{"formula": "Ti2CN", "sg": "P4/mmm, no. 123", "case": "+2% uniaxial strain along [100]", "xc": "PBEsol", "lattice constant c [Å]": 4.235, "density [g/cm³]": 5.214, "mean distance to the nearest neighbour [Å]": 2.117, "shortest distance from Ti to its first shell of neighbours [Å]": 2.117, "longest distance from Ti to its first shell of neighbours [Å]": 2.140, "mean transverse strain [%]": -0.410}
{"formula": "Au2Al", "sg": "P63/mmc", "xc": "LDA", "density of states within about 0.2 eV of the Fermi level [states/eV per atom]": 0.240}
{"formula": "Sn2Pb2Se3Te", "sg": "P4/mmm, no. 123", "xc": "PBEsol", "formation energy [eV/atom]": -0.41}
{"formula": "W3MoO12", "sg": "P4, no. 75", "case": "-3% biaxial strain in the (001) plane, other dimensions held", "xc": "PBE", "theoretical smallest direct gap [eV]": 1.013}
{"formula": "PtCoSi2", "sg": "Pmn21, no. 31", "xc": "WC", "formation energy [eV/atom]": -0.64}
{"formula": "theta-Al2O3", "sg": "C2/m", "case": "+1% uniaxial strain along [010], other dimensions held", "xc": "PET-OMAD-S (machine-learned potential)", "energy relative to the unstrained cell [meV/atom]": 1.192, "uniaxial stress, positive in tension [GPa]": 3.979}
{"formula": "K5AgS3", "sg": "P-62m, no. 189", "case": "+1.5% biaxial strain in the (0001) plane", "xc": "MACE-MPA-0 (machine-learned potential)", "volume [Å³/atom]": 34.1}
{"formula": "BaSrTi2O6", "sg": "P4/mmm", "case": "P4/mmm order with 67% unlike pairs", "xc": "PET-OMat-S (machine-learned potential)", "remark": "doubtful: the cells may differ in a second way, such as a distortion that only some of them made, so their differences needn't come from the stated change", "energy relative to the I4mm order [meV/atom]": 2.376}
{"formula": "Na2TiO3", "sg": "C2/c, no. 15", "case": "+1% uniaxial strain along [001]", "xc": "PBEsol", "theoretical smallest direct gap [eV]": 3.421}
{"formula": "SnTi3Se8", "sg": "P-4", "xc": "PBEsol", "lattice constant a [Å]": 5.655, "lattice constant c [Å]": 10.29, "density [g/cm³]": 4.513, "mean distance to the nearest neighbour [Å]": 2.403}
{"formula": "InGa5N6", "sg": "R3, no. 146", "case": "+1.6% biaxial strain in the (11-20) plane", "xc": "GLLB-SC", "mean electron effective mass [m_e]": 0.14}
{"formula": "ReNa2Cl6", "sg": "R-3, no. 148", "xc": "rVV10", "remark": "not the ground state; without LO-TO splitting", "highest zone-center phonon frequency [cm-1]": 332}
{"formula": "InGaAl2O6", "sg": "Cm, no. 8", "case": "+4.5% biaxial strain in the (010) plane", "xc": "mBJ", "remark": "doubtful", "hole mass (harmonic mean over directions) [m_e]": 2.411}
{"formula": "SrBiCuS3", "sg": "Cmcm, no. 63", "xc": "PBE", "remark": "doubtful", "hole mass (harmonic mean over directions) [m_e]": 5.502}
{"formula": "InScO3", "sg": "R32, no. 155", "xc": "PBEsol", "remark": "without LO-TO splitting", "highest zone-center phonon frequency [cm-1]": 604}
{"formula": "tetragonal barium titanate", "case": "-3% biaxial strain in the (100) plane", "xc": "LAK", "hole mass (harmonic mean over directions) [m_e]": 1.181, "energy relative to the unstrained cell [meV/atom]": 19.88, "mean in-plane stress, positive in tension [GPa]": -8.065}
{"formula": "TiGeN2O", "sg": "Cm, no. 8", "case": "+4.5% shear strain between [001] and [010]", "xc": "mBJ", "theoretical smallest direct gap [eV]": 3.050}
{"formula": "NaLiMg2F6", "sg": "Amm2", "case": "+1% biaxial strain in the (100) plane", "xc": "PBEsol", "energy relative to the unstrained cell [meV/atom]": 0.434, "mean in-plane stress, positive in tension [GPa]": 1.290}
{"formula": "SiH", "sg": "P-3m1, no. 164", "case": "-3% biaxial strain in the (0001) plane, other dimensions held", "xc": "LDA", "lowest optical phonon at the zone centre (negative if imaginary) [cm⁻¹]": 402.6}
{"formula": "Sr3Ru2O5Br2", "sg": "I4/mmm, no. 139", "case": "+1.5% biaxial strain in the (001) plane", "xc": "PBE", "density of states within about 0.4 eV of the Fermi level [states/eV per atom]": 0.632}
{"formula": "LuYZrTa", "sg": "Pmm2, no. 25", "case": "-0.75% biaxial strain in the (001) plane", "xc": "PBEsol", "density of states within about 0.2 eV of the Fermi level [states/eV per atom]": 1.001, "mean Fermi velocity [10⁵ m/s]": 2.537, "energy relative to the unstrained cell [meV/atom]": 1.568, "mean in-plane stress, positive in tension [GPa]": -1.153}
{"formula": "TaNbSb2O10", "sg": "Pm, no. 6", "xc": "PBEsol", "volume [Å³/atom]": 13.8}
{"formula": "ZrFe6Si6", "sg": "Cmmm, no. 65", "xc": "LDA", "net magnetic moment [μB/atom]": 0.00}
{"formula": "Mg4Zn3O7", "sg": "R-3m", "case": "+1.5% uniaxial strain along [0001]", "xc": "rigid-ion Morse (force field)", "energy relative to the unstrained cell [meV/atom]": 1.831, "uniaxial stress, positive in tension [GPa]": 4.226}
{"formula": "InGa3Se3S", "sg": "P3m1, no. 156", "case": "-2% biaxial strain in the (0001) plane", "xc": "r2SCAN+rVV10", "volume [Å³/atom]": 24.2}
{"formula": "Mg2SnSiO6", "sg": "R3, no. 146", "case": "-1.5% uniaxial strain along [0001]", "xc": "rigid-ion Morse (force field)", "energy relative to the unstrained cell [meV/atom]": 1.659, "uniaxial stress, positive in tension [GPa]": -3.461}
{"formula": "LaAgBiSb", "sg": "P4/nmm, no. 129", "xc": "PBE", "lowest optical phonon at the zone centre (negative if imaginary) [cm⁻¹]": 41.79}
{"formula": "HfZr3O8", "sg": "Pmm2, no. 25", "case": "-2.4% uniaxial strain along [010], other dimensions held", "xc": "RPBE", "mean electron effective mass [m_e]": 0.85}
{"formula": "B3P2As", "sg": "I-4m2, no. 119", "case": "-0.5% uniaxial strain along [100]", "xc": "r²SCAN", "mean electron effective mass [m_e]": 0.32}
{"formula": "ScGa3N4", "sg": "Pm", "xc": "r²SCAN", "volume [Å³/atom]": 12.2}
{"formula": "TaW2MoSe8", "sg": "Pmm2, no. 25", "case": "+2% biaxial strain in the (010) plane", "xc": "PBE+D3(BJ)", "lattice constant a [Å]": 3.384, "lattice constant b [Å]": 12.57, "lattice constant c [Å]": 5.868, "density [g/cm³]": 8.491, "mean distance to the nearest neighbour [Å]": 2.555, "shortest distance from Se to its first shell of neighbours [Å]": 2.548}
{"formula": "germanium dioxide", "sg": "P6422, no. 181", "case": "on the lattice of TiO2", "xc": "LDA", "theoretical smallest direct gap [eV]": 1.654, "expt.": "unstrained GeO2 (rutile, P42/mnm): band gap 4.68 eV (10 K, optical absorption)"}